Simulation summary

Crystal & Symmetry & Case & Theory & Remark & Result & experimental value \\
\hline
Ti$_{4}$CN & I$\bar{4}$m2 & -2% uniaxial strain along [100] & GGA-PBEsol & - & c-axis lattice parameter 8.850 Å; density ρ 4.787 g/cm³; ⟨d$_{NN}$⟩ 2.051 Å; shortest Ti–neighbor distance in the first coordination shell 2.044 Å; maximum distance from Ti to its first-shell neighbors 2.096 Å; ⟨ε$_{⊥}$⟩ 0.428 % & - \\
Fe$_{4}$CoPt$_{5}$ & P4/mmm & -2.25% uniaxial strain along [100] & GGA-PBEsol & - & c-axis lattice parameter 18.81 Å; density ρ 15.85 g/cm³; ⟨d$_{NN}$⟩ 2.615 Å; shortest Pt–neighbor distance in the first coordination shell 2.615 Å; maximum distance from Pt to its first-shell neighbors 2.678 Å; ⟨ε$_{⊥}$⟩ 0.550 % & - \\
ZrMoS$_{4}$ & P$\bar{6}$m2 & -1.5% uniaxial strain along [11-20] & PBE+D3(BJ) & - & c-axis lattice parameter 12.03 Å; density ρ 4.555 g/cm³; ⟨d$_{NN}$⟩ 2.475 Å; shortest Zr–neighbor distance in the first coordination shell 2.516 Å; maximum distance from Zr to its first-shell neighbors 2.523 Å; ⟨ε$_{⊥}$⟩ 0.380 % & - \\
monoclinic WO$_{3}$ & P2$_{1}$/c & -2.4% uniaxial strain along [100] & GGA-PBE & doubtful & c-axis lattice parameter 7.895 Å; maximum distance from O to its first-shell neighbors 2.036 Å; ⟨ε$_{⊥}$⟩ 0.628 % & WO3 (monoclinic, P21/c): a = 7.297, b = 7.528, c = 7.68 Å (powder, P21/n setting, XRD Rietveld refinement, on the paper's own axes) \\